Calculated properties

Compound & Symmetry & Case & Theory & Result & expt. \\
\hline
Na2O2 (sodium peroxide) & P-62m, #189 & - & LDA & enthalpy of formation -1.3 eV atom⁻¹ & formation enthalpy = -1.324 eV/atom (298 K) \\
Th3Si2 & P4/mbm & - & BEEF-vdW & net spin moment 0.0 Bohr magnetons per atom & - \\
3C-silicon carbide & - & - & RPBE & enthalpy of formation -0.2 eV atom⁻¹ & formation enthalpy = -62.7 kJ/mol, or -0.325 eV/atom (3C, 298 K) \\
rhombohedral bismuth(III) telluride & - & - & BEEF-vdW & sound velocity, longitudinal 1.87 km/s; transverse elastic wave velocity 1.17 km/s; T_D 101 K & longitudinal speed of sound = 2.8 km/s (polycrystal, 300 K, resonant ultrasound), transverse speed of sound = 1.55 km/s (polycrystal, 300 K, resonant ultrasound), Debye temperature = 165 K (from elastic constants, ultrasound) \\
Sc5Pb3 & P63/mcm & - & PBE+D3 & net spin moment 0.0 Bohr magnetons per atom & - \\
Heusler Co2MnSi & Fm-3m & - & LAK & V/N 11 A^3/atom & volume = 11.09 Å³/atom (diffraction) \\
Bi3O4Cl & C2/c, #15 & - & PBE0 & calculated minimum direct energy gap 4.39 eV & - \\
CaFeSi2O6 & C2/c & - & r²SCAN+D3 & V/N 11 A^3/atom & volume = 11.27 Å³/atom (297 K, diffraction) \\
L21 Ni2TiIn & - & - & MS2 & net spin moment 0.0 Bohr magnetons per atom & - \\
Ca2MgSi2O7 (dicalcium magnesium disilicate) & P-42_1m, #113 & - & vdW-DF-cx & lattice constant a 7.831 Å; lattice constant c 4.988 Å & a = 7.833, c = 5.007 Å (293 K, Guinier-Lenné powder XRD) \\
Ba3V2O8 & R-3m & - & PBE0 & enthalpy of formation -3.0 eV atom⁻¹ & - \\
Zn3As2 (zinc arsenide) & P4_2/nmc, #137 & on the r2SCAN structure & HSE06 & calculated band gap 0.6 eV & Zn3As2 (tetragonal): band gap = 0.93 eV (300 K) \\